DFT results

r²SCAN predicts that magnesium tungstate (space group Cmmm, orthorhombic) has a cell volume per atom of 11.1 Å3/atom. Measurements on MgWO4 (P2/c) find a volume of 11.00 Å³/atom (diffraction). PBEsol predicts that Ti4Zn2O (space group C2/m, monoclinic) has a bulk modulus B of 145 GPa. HSE06 predicts that PbTi3O7 (space group P21/m) has a calculated bandgap of 3.29 eV. r²SCAN predicts that Y8C5(20-1) surface (space group C2/m, monoclinic) (remark: on (20−1), with the saddle 0.60 eV below the gas) has a dissociative adsorption barrier of gas-phase NH3 (r2SCAN) of 0.00 eV.